| compound | space group | system | functional | result | measured |
|---|---|---|---|---|---|
| gamma-N4Si3 | Fd-3m, No. 227 | at 3 GPa | DFT-PBEsol | lattice constant a 7.722 Å; density 4.047 g/cm³; mean distance to the nearest neighbour 1.801 Å; shortest distance from N to its first shell of neighbours 1.771 Å; longest distance from N to its first shell of neighbours 1.875 Å; change in volume -0.945 % | N4Si3 (cubic spinel (c-N4Si3), Fd-3m) at ambient pressure: a = 7.735 Å (300 K, synchrotron x-ray powder diffraction); N4Si3 (γ, Fd-3m) at ambient pressure: density 3.93 g/cm³ (structural data) |
| ordered W0.5Mo0.5N | P-3m1, No. 164 | uniaxial [0001] strain of +1.5% | DFT-PBE | lattice constant a 2.842 Å; lattice constant c 5.825 Å; density 12.55 g/cm³; mean distance to the nearest neighbour 2.190 Å; shortest distance from N to its first shell of neighbours 2.187 Å; longest distance from N to its first shell of neighbours 2.200 Å | - |
| Li2ZnV2O7 | P-421m | - | PBE+U | lattice constant a 8.397 Å; lattice constant c 5.369 Å | - |
| HfReV | Imma, No. 74 | uniaxial [100] strain of -1% | DFT-PBEsol | lattice constant a 5.108 Å; lattice constant b 5.201 Å; lattice constant c 7.326 Å; density 14.18 g/cm³; mean distance to the nearest neighbour 2.716 Å; shortest distance from V to its first shell of neighbours 2.554 Å | - |
| ordered Ga2S1.5Te1.5 | C2/m, No. 12 | at 3 GPa | r2SCAN+D3(BJ) | lattice constant a 18.37 Å; lattice constant b 3.644 Å; lattice constant c 6.667 Å; density 5.720 g/cm³; mean distance to the nearest neighbour 2.452 Å; mean distance from the Ga site to its first shell of neighbours 2.566 Å | - |
| Al4CuRh | I422, No. 97 | - | DFT (LDA) | lattice constant a 5.944 Å; lattice constant c 4.951 Å; density 5.210 g/cm³; mean distance to the nearest neighbour 2.521 Å | - |
| ordered Sc0.4In0.4Ga0.2N | R3m, No. 160 | uniaxial [0001] strain of +3% | DFT-PBEsol | lattice constant a 3.170 Å; lattice constant c 39.87 Å; density 6.593 g/cm³; mean distance to the nearest neighbour 2.245 Å; shortest distance from In to its first shell of neighbours 2.308 Å; longest distance from In to its first shell of neighbours 2.334 Å | - |
| ordered Ge1.5Si1.5N4 | P-6, No. 174 | -3% isotropic strain within the (0001) plane | DFT-PBEsol | lattice constant a 7.598 Å; lattice constant c 3.038 Å; density 4.529 g/cm³; mean distance to the nearest neighbour 1.740 Å; shortest distance from Ge to its first shell of neighbours 1.798 Å; longest distance from Ge to its first shell of neighbours 1.828 Å | - |
| Co5Fe4O16Zn3 | P-4m2, No. 115 | - | PBE+U | lattice constant a 5.902 Å; lattice constant c 8.324 Å | - |
| Cr3STi3 | Cm, No. 8 | - | DFT (LDA) | lattice constant a 4.844 Å; lattice constant b 7.632 Å; lattice constant c 4.994 Å; density 5.974 g/cm³; mean distance to the nearest neighbour 2.275 Å; β of the conventional cell 92.93 ° | - |
| As2MgSi | R-3m, No. 166 | - | DFT-PBEsol | lattice constant a 3.626 Å; lattice constant c 19.67 Å; density 4.498 g/cm³; mean distance to the nearest neighbour 2.598 Å; shortest distance from Mg to its first shell of neighbours 2.798 Å; longest distance from Mg to its first shell of neighbours 2.798 Å | - |
| B2CNi2Y | I4/mmm, No. 139 | - | DFT-PBE | lattice constant a 3.545 Å; lattice constant c 10.40 Å; density 6.095 g/cm³; mean distance to the nearest neighbour 1.862 Å; shortest distance from B to its first shell of neighbours 1.495 Å; longest distance from B to its first shell of neighbours 1.495 Å | a = 3.53, c = 10.57 Å (body-centered tetragonal, single crystal, x-ray diffraction) |